crystal & space group & case & experiment & method & electron affinity [eV] \\
\hline
PdSeO$_3$ & P2$_1$/m, monoclinic & free-standing 2D crystal, 2 layers & - & HSE06@PBE & 3.77 \\
InSe & R3m, rhombohedral & free-standing 2D crystal, 1 layer & InSe (layered, R3m): electron affinity = 4.45 eV (few layers) & optB86b-vdW & 4.54 \\
InGaPSb (11$\bar{2}$0) & P3m1, trigonal & 8.4 Å film & - & HSE & 3.61 \\
BiSbBr6 & C2 & sheet, 2 layers & - & vdW-DF-cx & 4.34 \\
B1 PbS (001) & - & 14.8 Å film & PbS (Fm-3m): electron affinity = 4.6 eV (300 K) & GGA-PBEsol & 3.64 \\
WSe$_2$ & - & free-standing 2D crystal & - & DFT-LDA & 3.67 \\
alpha-cristobalite-like CO$_2$ (001) & P4$_1$2$_1$2, tetragonal & 16.9 Å film & - & DFT-LDA & 3.94 \\
LiNbO3-type ZnSnO$_3$ (11$\bar{2}$0) & - & 8.0 Å film & - & GGA-PBE & 6.00 \\
α-SnSe & Pnma, orthorhombic & free-standing 2D crystal, 1 layer & SnSe (orthorhombic (GeS-type, Pnma)): electron affinity = 4.03 eV ((100) face, photoemission plus optical absorption) & r2SCAN+rVV10 & 3.31 \\
m-ZrO$_2$ (010) & - & 10.5 Å film & ZrO2 (phase not stated): electron affinity = 2.5 eV & RPBE & 0.97 \\
Cd4SSe3 & Cm & (010) surface, 10.8 Å film & - & GGA-PBE & 4.41 \\
ZrTiN$_2$O (010) & Cc, monoclinic & 8.1 Å film & - & GGA-PBEsol & 4.17 \\